Simulation summary

## GaAlPN (P-4m2)
DFT-r2SCAN results
compression modulus: 128 GPa

## AlGeTe3 (P-31m)
r2SCAN+rVV10 results
lowest optical phonon frequency at Γ (imaginary shown as negative): 61.40 cm^-1

## Sc2Se2Te (R3m)
rVV10 results
remark: without LO-TO splitting
top zone-centre optical mode: 265 cm^-1

## La2CuSi3 (P-6m2)
DFT-r2SCAN results
ρab (phonon-limited, 300 K): 24.58 micro-ohm cm
ρph(300 K) along c: 261.2 micro-ohm cm
electronic mean free path at T = 300 K: 5.508 nm

## Ga3AlPAs3 (P3m1), under biaxial strain of +2% in the (0001) plane
DFT-PBEsol results
atomic volume: 22.8 Å3/atom

## Y6In2GaP3 (C2/m)
PET-OMat-S (machine-learned potential) results
compression modulus: 59 GPa

## CoNiCu (P4mm)
DFT-r2SCAN results
net magnetic moment μ: 0.81 μB/atom

## TaZr3Mo3Al (R3)
DFT-PBEsol results
atomic volume: 17.8 Å3/atom

## RuAgCu2 (Pmm2)
PET-OMAD-S (machine-learned potential) results
ΔEf: 0.36 eV per atom

## Ti4W (I4/m)
vdW-DF-C09 results
electronic DOS in a window of about ±0.2 eV centered on the Fermi energy: 1.595 states/eV per atom

## In2VAsO8 (Amm2)
DFT-PBEsol results
calculated band gap: 2.21 eV

## F (Cmce)
HSE06+D3 results
remark: without LO-TO splitting
top zone-centre optical mode: 1095 cm^-1

## AgAlO2 (P63/mmc)
DFT-PBEsol results
lowest optical phonon frequency at Γ (imaginary shown as negative): 50.88 cm^-1
average lattice thermal conductivity at 300 K: 40.32 W m-1 K-1
300 K lattice thermal conductivity (LTC) transverse to the c axis: 43.74 W m-1 K-1
c-axis lattice thermal conductivity at 300 K: 33.47 W m-1 K-1
orientation-averaged phonon thermal conductivity at 300 K for isotopically pure material: 40.83 W m-1 K-1

## Al3PSb2 (I-4m2), under biaxial strain of -0.5% in the (110) plane
DFT-PBEsol results
energy relative to the unstrained structure: 0.397 meV/atom
average in-plane normal stress (+ tensile, − compressive): -0.466 GPa

## Au2CdSiS4 (Pmn21)
DFT-r2SCAN results
density: 6.072 g/cm³
⟨dNN⟩: 2.240 angstrom
length of lattice vector a: 7.776 angstrom
cell parameter along the b axis: 7.129 angstrom
lattice constant c: 6.538 angstrom
mean distance d_avg of the 4 nearest atoms from the Cd site: 2.636 angstrom

## ZnIn2S2Se2 (P1), at 8 GPa
DFT-PBEsol results
atomic volume: 21.4 Å3/atom

## orthorhombic WP2, under biaxial strain of -1% in the (001) plane
DFT-PBEsol results
atomic volume: 14.3 Å3/atom
measured: unstrained WP2 (Cmc21): volume = 14.64 Å³/atom (diffraction)

## Be2Zn3S2Se3 (R3m)
optB86b-vdW results
remark: doubtful: it includes the strain energy of another functional's geometry
ΔEf: -0.80 eV per atom

## Sr2LaFeO6 (Fm-3m)
DFT-r2SCAN results
remark: not the ground state
ΔEf: -2.59 eV per atom

## Ga3PAsSb (Cm)
B3LYP results
calculated band gap: 1.38 eV

## SrRhGe3 (I4mm)
AM05 results
electronic DOS in a window of about ±0.2 eV centered on the Fermi energy: 0.347 states/eV per atom

## Pt2AgAu5 (I4/mmm)
PBEsol+SOC results
electronic DOS in a window of about ±0.4 eV centered on the Fermi energy: 0.480 states/eV per atom

## ScSnIO6 (P312)
HISS results
elastic stiffness coefficient c13: 57.04 GPa
elastic stiffness coefficient c33: 103.7 GPa
elastic stiffness coefficient c44: 30.57 GPa
isotropic Poisson ratio (VRH): 0.374
longitudinal acoustic velocity (polycrystalline average): 5.196 km s⁻¹
S-wave velocity of the polycrystalline material: 2.330 km s⁻¹

## SrPH (R3m)
PET-OMat-S (machine-learned potential) results
compression modulus: 35 GPa